DFT results

WC gives zinc-blende AlAs (F4̄3m, #216) (-1% (001) biaxial strain) a CBM effective mass of 0.31 m_0. Measurements on unstrained AlAs (F-43m) find an electron mass of 0.71 m_e (low temperature).
revPBE+D3(BJ) gives SnGeO₂S₂ (Cmmm, #65) (at 8 gigapascals) (remark: doubtful) an electronic density of states near the Fermi level (within about 0.2 eV) of 0.104 states/eV per atom.
PBE+D3(BJ) gives W₂S₃Te (Imm2, #44) (uniaxially strained by +0.5% along [100]) a V/N of 19.4 Å³ per atom.
rev-vdW-DF2 gives GeSi₄C₅ (R3m, #160) a hole effective mass (harmonic mean over directions) of 0.584 m_0.
r²SCAN gives TmCu₂In (Fm3̄m, #225) an electronic density of states near the Fermi level (within about 0.2 eV) of 2.233 states/eV per atom, a Fermi-surface average of vF of 1.296 10⁵ m/s, a DOS spin polarization near EF of -82.68 % and a largest atomic spin magnetic moment of 1.653 Bohr magnetons.
GGA-PBEsol gives ScInGaN₃ (Cm, #8) (-1.6% (100) biaxial strain) a unit cell dimension a of 12.39 Å, a b-axis lattice constant of 3.338 Å, a lattice constant c of 7.943 Å, a ρ_calc of 5.631 g cm⁻³, a nearest-neighbor distance averaged over all atoms of 2.016 Å and a shortest Ga nearest-neighbour distance of 1.926 Å.
Stillinger-Weber (force field) gives CdZnSeTe (R3m) a V/N of 28.1 Å³ per atom.
GGA-PBEsol predicts that GeSi₂P₄ (P2₁/m, #11) has a unit cell dimension a of 9.636 Å, a b-axis lattice constant of 3.715 Å, a lattice constant c of 9.826 Å, a ρ_calc of 2.736 g cm⁻³, a nearest-neighbor distance averaged over all atoms of 2.263 Å and a β (conventional cell) of 119.3 °.
MACE-MPA-0 (machine-learned potential) gives MgAl2N2 (R-3m) a formation energy from the elements of -0.96 eV per atom.
PBE+D3(BJ) gives klockmannite CuSe (initial space group P63/mmc) a V/N of 19.6 Å³ per atom. Measurements on CuSe (P63/mmc) find a volume of 19.31 Å³/atom (diffraction).
GGA-PBE predicts that TiReS₃Te (P3m1, #156) (remark: doubtful: it includes the strain energy of another functional's geometry) has a formation energy from the elements of -0.59 eV per atom.
MACE-MPA-0 (machine-learned potential) predicts that InGaN₂ (P3m1, #156) (ε = -1.5% along [112̄0], all other strain components zero) has a softest optical mode frequency at q = 0 (negative if unstable) of 99.27 cm⁻¹.
GGA-PBEsol gives Au₄InBi (R3, #146) (uniaxially strained by -1.5% along [0001]) a unit cell dimension a of 5.596 Å, a lattice constant c of 13.36 Å, a ρ_calc of 15.29 g cm⁻³, a nearest-neighbor distance averaged over all atoms of 2.850 Å, a shortest In nearest-neighbour distance of 3.015 Å and a distance from indium to the furthest atom in its first coordination sphere of 3.572 Å.
LDA gives FeIrPtNi (P2/m, #10) (remark: not the ground state) an electronic density of states near the Fermi level (within about 0.2 eV) of 1.228 states/eV per atom, a Fermi-surface average of vF of 3.261 10⁵ m/s, a DOS spin polarization near EF of -16.36 % and a largest atomic spin magnetic moment of 2.478 Bohr magnetons.
GGA-PBE gives Ga5AlN6 (Cm) a hole effective mass (harmonic mean over directions) of 0.466 m_0.
GGA-PBEsol gives Sn3Ge4Se4Te3 (R3m) (+1.6% biaxial strain in the (0001) plane) a unit cell dimension a of 4.209 Å, a lattice constant c of 71.03 Å, a ρ_calc of 6.150 g cm⁻³, a nearest-neighbor distance averaged over all atoms of 2.870 Å, a shortest Ge nearest-neighbour distance of 2.762 Å and a distance from germanium to the furthest atom in its first coordination sphere of 3.055 Å.
LDA gives SbGaSe₂Te (R3m, #160) a V/N of 25.1 Å³ per atom.
LDA gives HgZn₂Pb (F4̄3m, #216) a formation energy from the elements of 0.26 eV per atom.
GGA-PBE gives Hf₃VAlSi₃ (Pm, #6) (uniaxially strained by +2.4% along [010]) an electronic density of states near the Fermi level (within about 0.2 eV) of 0.337 states/eV per atom.
WC predicts that alpha-LiGaO₂ (ε = +2.4% along [112̄0], all other strain components zero) has a CBM effective mass of 0.38 m_0.
BLYP predicts that Co₂Pt₂PdNi (C2/m, #12) (+1% (001) biaxial strain) has a net magnetization of 0.92 Bohr magnetons per atom.
HSE06 predicts that GaAlN₂ (Pm, #6) (remark: doubtful: the result may owe much to the strain of another method's geometry) has a calculated band-gap energy of 4.51 eV.
GGA-PBEsol gives K₂Pb₂CS (P3m1, #156) an electronic density of states near the Fermi level (within about 0.2 eV) of 0.816 states/eV per atom.
GGA-PBEsol predicts that Cu3Au-type TiPt₃ (remark: doubtful) has an electronic density of states near the Fermi level (within about 0.2 eV) of 0.380 states/eV per atom.